Computed values

compound	space group	theory	remark	result	lab value
monoclinic MnAs₂O₄	No. 5	r2SCAN+U	-	largest atomic magnetic moment 4.07 μB; magnetization 0.00 T; E(lowest non-FM order) − E(FM) -50 meV per magnetic atom	-
monoclinic BaLa₄₇Ni₁₅C	No. 8	DFT-r2SCAN	the magnetic order is undecided	largest atomic magnetic moment 0.08 μB; magnetization 0.01 T; absolute value of the spin polarization at EF 2 %	-
monoclinic CuHg₂Cd₈MoTe₈Se₄	No. 8	r2SCAN+rVV10	the magnetic order is undecided	largest atomic magnetic moment 1.96 μB; magnetization 0.05 T; E(lowest non-FM order) − E(FM) -1 meV per magnetic atom	-
ScTiCo2Si2	P21/c	DFT-r2SCAN	-	largest atomic magnetic moment 0.80 μB; magnetization 0.00 T; absolute value of the spin polarization at EF 0.00 %; E(lowest non-FM order) − E(FM) -16 meV per magnetic atom	-
monoclinic GdSc₃S₆	No. 11	DFT-r2SCAN	the magnetic order is undecided	largest atomic magnetic moment 6.98 μB; magnetization 0.40 T; E(lowest non-FM order) − E(FM) 0.0 meV per magnetic atom	-
orthorhombic Cr₃B₄	No. 71	DFT-r2SCAN	-	largest atomic magnetic moment 1.48 μB; magnetization 0.00 T; absolute value of the spin polarization at EF 0.00 %; E(lowest non-FM order) − E(FM) -28 meV per magnetic atom	-
tetragonal Ti₂Si₂Se	No. 129	DFT-r2SCAN	the magnetic order is undecided	largest atomic magnetic moment 0.32 μB; magnetization 0.00 T; absolute value of the spin polarization at EF 0.00 %; E(lowest non-FM order) − E(FM) -4 meV per magnetic atom	-
orthorhombic CoZn₂Ga	No. 65	DFT-r2SCAN	-	largest atomic magnetic moment 0.71 μB; magnetization 0.11 T; absolute value of the spin polarization at EF 2 %; E(lowest non-FM order) − E(FM) 10 meV per magnetic atom	-
CdFe16Ge7O32	Cm	r2SCAN+U	-	largest atomic magnetic moment 3.91 μB; magnetization 0.00 T; E(lowest non-FM order) − E(FM) -37 meV per magnetic atom	-
triclinic Ge₃Mo₂O₉	No. 2	r2SCAN+U	-	largest atomic magnetic moment 1.48 μB; magnetization 0.00 T; E(lowest non-FM order) − E(FM) -347 meV per magnetic atom	-
K2FeAlO4	Pca21	r2SCAN+U	-	largest atomic magnetic moment 3.79 μB; magnetization 0.00 T; E(lowest non-FM order) − E(FM) -3 meV per magnetic atom	-
post-perovskite calcium iridate	-	DFT-r2SCAN	the magnetic order is undecided	largest atomic magnetic moment 0.41 μB; magnetization 0.00 T; absolute value of the spin polarization at EF 0.00 %; E(lowest non-FM order) − E(FM) -2 meV per magnetic atom	saturation moment per atom 0.008 μB (polycrystal, 5 K, SQUID magnetometry)
4Ha-niobium(IV) selenide	-	r2SCAN+rVV10	the magnetic order is undecided	largest atomic magnetic moment 0.55 μB; magnetization 0.15 T; absolute value of the spin polarization at EF 64 %; E(lowest non-FM order) − E(FM) 2 meV per magnetic atom	-
KBaFeS4	Pnma	r2SCAN+rVV10	-	largest atomic magnetic moment 2.55 μB; magnetization 0.20 T; absolute value of the spin polarization at EF 100 %; E(lowest non-FM order) − E(FM) 25 meV per magnetic atom	-
rhombohedral Ni₇Zn₆Ge₂	No. 166	DFT-r2SCAN	the magnetic order is undecided	largest atomic magnetic moment 0.29 μB; magnetization 0.06 T; absolute value of the spin polarization at EF 15 %; E(lowest non-FM order) − E(FM) 0.0 meV per magnetic atom	-
CoPt2	P63/mmc	DFT-r2SCAN	-	largest atomic magnetic moment 2.27 μB; magnetization 0.00 T; absolute value of the spin polarization at EF 0.00 %; E(lowest non-FM order) − E(FM) -19.8 meV per magnetic atom	-
Cs4Na2Gd2H3F9	Pm-3m	DFT-r2SCAN	the magnetic order is undecided	largest atomic magnetic moment 6.83 μB; magnetization 0.43 T; E(lowest non-FM order) − E(FM) 0.0 meV per magnetic atom	-
double perovskite Ca₂GdTaO₆	-	DFT-r2SCAN	the magnetic order is undecided	largest atomic magnetic moment 6.84 μB; magnetization 0.61 T; E(lowest non-FM order) − E(FM) 0.0 meV per magnetic atom	-
monoclinic NaSr₆O₆(O₂)	No. 8	DFT-r2SCAN	the magnetic order is undecided	largest atomic magnetic moment 0.32 μB; magnetization 0.05 T; E(lowest non-FM order) − E(FM) 0.0 meV per magnetic atom	-
monoclinic GdMg₁₁TiSi₁₁O₃₆	No. 6	DFT-r2SCAN	the magnetic order is undecided	largest atomic magnetic moment 6.80 μB; magnetization 0.14 T; E(lowest non-FM order) − E(FM) -6 meV per magnetic atom	-
triclinic MnVO₃	No. 2	DFT-r2SCAN	-	largest atomic magnetic moment 3.91 μB; magnetization 0.00 T; E(lowest non-FM order) − E(FM) -12 meV per magnetic atom	-
rhombohedral HfTi₃C₂S₃	No. 160	DFT-r2SCAN	the magnetic order is undecided	largest atomic magnetic moment 0.11 μB; magnetization 0.03 T; absolute value of the spin polarization at EF 1 %; E(lowest non-FM order) − E(FM) 1 meV per magnetic atom	-
rhombohedral MgTi₃O₆	No. 146	DFT-r2SCAN	-	largest atomic magnetic moment 0.50 μB; magnetization 0.23 T; E(lowest non-FM order) − E(FM) 16 meV per magnetic atom	-
B2 FeRh	Pm-3m	DFT-r2SCAN	-	largest atomic magnetic moment 3.43 μB; magnetization 1.92 T; absolute value of the spin polarization at EF 82 %; E(lowest non-FM order) − E(FM) 56 meV per magnetic atom	ordered moment 3 μB (CsCl structure, for Fe, neutron scattering), saturation moment per atom 1.85 μB (CsCl-type, polycrystal, 52.0 at.% Rh; high-temperature ferromagnetic phase, extrapolated to 0 K, magnetization)